DFT results

Compound; Space group; Method; Birefringence in HSE06; Refractive index in HSE06; measured
CdI2-type nickel dioxide; -; HSE06, on the structure from r2SCAN+rVV10, of the electrons alone, at long wavelengths; 1.570; 2.998; -
ZnGe2F6; P-3, trigonal; HSE06, on the structure from r2SCAN, of the electrons alone, at long wavelengths; 0.006; 1.551; -
bismuth niobate; P2/c, monoclinic; HSE06, on the structure from r2SCAN+rVV10, of the electrons alone, at long wavelengths; 0.262; 2.424; -
K3TaNb2B6O18; Pmn21, orthorhombic; HSE06, on the structure from r2SCAN, of the electrons alone, at long wavelengths; 0.012; 1.724; -
ilmenite-type lithium tantalate; -; HSE06, on the structure from r2SCAN, of the electrons alone, at long wavelengths; 0.292; 1.924; LiTaO3 (R3c): size of the birefringence 0.006 (single crystal, at 589 nm), refractive index 2.176 (single crystal, n0)
TlGaAlI3; P21/m, monoclinic; HSE06, on the structure from r2SCAN+rVV10, of the electrons alone, at long wavelengths; 0.177; 2.830; -
tin monoxide; P31c, trigonal; HSE06, on the structure from r2SCAN+rVV10, of the electrons alone, at long wavelengths; 0.021; 2.463; SnO (P4/nmm): refractive index 2.78 (at 589 nm)
TlInGaI3; P21/m, monoclinic; HSE06, on the structure from r2SCAN+rVV10, of the electrons alone, at long wavelengths; 0.078; 2.749; -
GdBiFe2O6; Pm, monoclinic; HSE06, on the structure from r2SCAN, of the electrons alone, at long wavelengths; 0.128; 2.375; -
zirconium diiodide; P63/mmc, hexagonal; HSE06, on the structure from r2SCAN+D4, of the electrons alone, at long wavelengths; 1.491; 3.322; -
NaAl(CN2)2; Pnma; HSE06, on the structure from r2SCAN+rVV10, of the electrons alone, at long wavelengths; 0.338; 1.655; -
HfSnS3; Pnma, orthorhombic; HSE06, on the structure from r2SCAN+rVV10, of the electrons alone, at long wavelengths; 0.226; 2.739; -
Gd2Au4O9; P42/mnm; HSE06, on the structure from r2SCAN, of the electrons alone, at long wavelengths; 0.608; 2.332; -
zincblende Ge0.5Si0.5; -; HSE06, on the structure from r2SCAN+rVV10, of the electrons alone, at long wavelengths; 0.000; 3.501; -
Ge4SiS6; Cc, monoclinic; HSE06, on the structure from r2SCAN+rVV10, of the electrons alone, at long wavelengths; 0.176; 2.657; -
Tl2SeO3; P-3m1; HSE06, on the structure from r2SCAN+rVV10, of the electrons alone, at long wavelengths; 0.001; 2.062; -
YPaO4; I41/amd, tetragonal; HSE06, on the structure from r2SCAN, of the electrons alone, at long wavelengths; 0.040; 2.136; -
GdAgO3; Pbcm, orthorhombic; HSE06, on the structure from r2SCAN, of the electrons alone, at long wavelengths; 0.582; 2.370; -
MgZnTiGeN4; I-4; HSE06, on the structure from r2SCAN, of the electrons alone, at long wavelengths; 0.019; 2.355; -
Bi2O(SeO3)2; P42/ncm, tetragonal; HSE06, on the structure from r2SCAN+rVV10, of the electrons alone, at long wavelengths; 0.059; 2.208; -
3R-molybdenum diselenide; R3m, rhombohedral; HSE06, on the structure from r2SCAN+rVV10, of the electrons alone, at long wavelengths; 1.407; 3.555; "MoSe2 (2H, P63/mmc): refractive index 4.93 (at 590 nm, Kramers-Kronig reflectivity); MoSe2 (layered, uniaxial, P63/mmc): size of the birefringence 1.44 (at 1550 nm, optically negative, spectroscopic ellipsometry)"
YHf3O3N3; R-3, rhombohedral; HSE06, on the structure from r2SCAN, of the electrons alone, at long wavelengths; 0.013; 2.306; -
In2AlF9; P321, trigonal; HSE06, on the structure from r2SCAN, of the electrons alone, at long wavelengths; 0.004; 1.388; -
aeschynite-type calcium metaniobate; -; HSE06, on the structure from r2SCAN, of the electrons alone, at long wavelengths; 0.246; 2.153; CaNb2O6 (fersmite, Pbcn): refractive index 2.19 (at 589 nm, greatest principal value, natural mineral, about 6 wt% rare-earth oxides and 2 wt% TiO2)
AlSnF5; P212121; HSE06, on the structure from r2SCAN, of the electrons alone, at long wavelengths; 0.008; 1.579; -
GdAgTi2O6; Pmn21, orthorhombic; HSE06, on the structure from r2SCAN, of the electrons alone, at long wavelengths; 0.069; 2.334; -
aluminum nitride; P4332, cubic; HSE06, on the structure from r2SCAN, of the electrons alone, at long wavelengths; 0.000; 1.840; AlN (P63mc): refractive index 2.2
TiSn4S6; Cc; HSE06, on the structure from r2SCAN+rVV10, of the electrons alone, at long wavelengths; 0.077; 2.765; -
ThGe4S6; P-1, triclinic; HSE06, on the structure from r2SCAN+rVV10, of the electrons alone, at long wavelengths; 0.351; 2.789; -
Ti6Sn7O26; P21/c; HSE06, on the structure from r2SCAN, of the electrons alone, at long wavelengths; 0.119; 2.158; -
bismuth antimonide; P63mc, hexagonal; HSE06, on the structure from r2SCAN+rVV10, of the electrons alone, at long wavelengths; 1.007; 3.292; -
β-selenium dioxide; -; HSE06, on the structure from r2SCAN+rVV10, of the electrons alone, at long wavelengths; 0.297; 1.945; SeO2 (P42/mbc): size of the birefringence 0.03 (at 589 nm), refractive index 1.76 (at 589 nm)